Within LDA, Hf3Fe4Ga [R-3m] (remark: doubtful: it includes the strain energy of another functional's geometry) is found to have an E_form of -0.38 eV/atom.
Within r2SCAN+rVV10, Heusler Ni₂CuSn is found to have an E_form of -0.13 eV/atom.
Within r2SCAN, BaAg₂MnTe₄ [I222] is found to have an E_form of -0.63 eV/atom.
WNi2 [I4/mmm] was studied in r2SCAN, where its E_form equals 0.03 eV/atom.
CdHfF₆ [R3̄] was studied in optB86b-vdW (remark: doubtful: it includes the strain energy of another functional's geometry), where its E_form equals -3.29 eV/atom.
Within rev-vdW-DF2, SnZr₂Te₃Se₃ [P3m1] is found to have an E_form of -0.81 eV/atom.
Within SevenNet-l3i5 (machine-learned potential), ZrPd2Si3 [I4/mmm] is found to have an E_form of -0.59 eV/atom.
FeGeOS [P4/nmm] was studied in r2SCAN+rVV10, where its E_form equals -0.69 eV/atom.
Within HSE06, SrRuFeP₂ [I4̄m2] (remark: doubtful: it includes the strain energy of another functional's geometry) is found to have an E_form of -0.66 eV/atom.
Within HSE06, Ta₂Ir₅Co [Amm2] (remark: doubtful: it includes the strain energy of another functional's geometry) is found to have an E_form of -0.66 eV/atom.
Within PET-OMAD-S (machine-learned potential), In3AlP3Bi [Pm] is found to have an E_form of -0.12 eV/atom.
TaAg3 [Fm-3m] was studied in RPA@r2SCAN, where its E_form equals 0.47 eV/atom.
FeSnAl [I4mm] was studied in PET-OMat-S (machine-learned potential), where its E_form equals 0.05 eV/atom.
GeSi₉C₂ [P3m1] was studied in r2SCAN+rVV10, where its E_form equals 0.58 eV/atom.
Al₂In₂NPAs₂ [Aem2] was studied in r2SCAN, where its E_form equals -0.45 eV/atom.
Within MACE-MPA-0 (machine-learned potential), 1T-chromium disulfide (remark: doubtful: it includes the strain energy of another functional's geometry) is found to have an E_form of -0.51 eV/atom.
FeCo₁₀Ni [Pmm2] was studied in PET-OMat-S (machine-learned potential), where its E_form equals 0.00 eV/atom.
Within PBEsol, CsAuO [Cmcm] is found to have an E_form of -0.84 eV/atom.
Within LDA, TiGeSe [P4/nmm] is found to have an E_form of -0.90 eV/atom.
In the lab, LaSb (Fm-3m) shows a formation enthalpy of -1.353 eV/atom (300 K, direct-reaction isoperibol calorimetry). Within RPA@r2SCAN, NaCl-type lanthanum antimonide (remark: doubtful: it includes the strain energy of another functional's geometry) is found to have an E_form of -1.40 eV/atom.
In the lab, Pd2In (Pnma) shows a formation enthalpy of -181.2 kJ/mol (powder, 320 K, liquid-tin solution calorimetry). Within PET-OMat-S (machine-learned potential), Pd₂In [C2/m] is found to have an E_form of -0.51 eV/atom.
BiAsTe3 [R3m] was studied in RPA@r2SCAN, where its E_form equals -0.09 eV/atom.
Within PBEsol, CoCu3Al6 [P3m1] is found to have an E_form of -0.32 eV/atom.
Within PBEsol, NiLiAs [F-43m] is found to have an E_form of -0.37 eV/atom.
Nb3Se4 [P63/m] was studied in PET-OMat-S (machine-learned potential), where its E_form equals -0.87 eV/atom.
InB₂N₃ [P6₃/m] was studied in r2SCAN+SOC (remark: doubtful: it includes the strain energy of another functional's geometry), where its E_form equals -0.63 eV/atom.
Ca₂Al₂SiGeO₈F₂ [C2] was studied in PBEsol, where its E_form equals -3.00 eV/atom.
yttrium monocarbide (YC) [P6₃/mmc] was studied in r2SCAN+SOC, where its E_form equals 0.15 eV/atom.
EuPd₃B [Pm3̄m] was studied in PET-OMat-S (machine-learned potential), where its E_form equals -0.51 eV/atom.
ScFe₅ [P6/mmm] was studied in MACE-MPA-0 (machine-learned potential), where its E_form equals -0.06 eV/atom.
Within r2SCAN+rVV10, WSn2S6 [R-3] is found to have an E_form of -0.59 eV/atom.
Within PBEsol, Hf₅Se₄ [I4/m] is found to have an E_form of -1.02 eV/atom.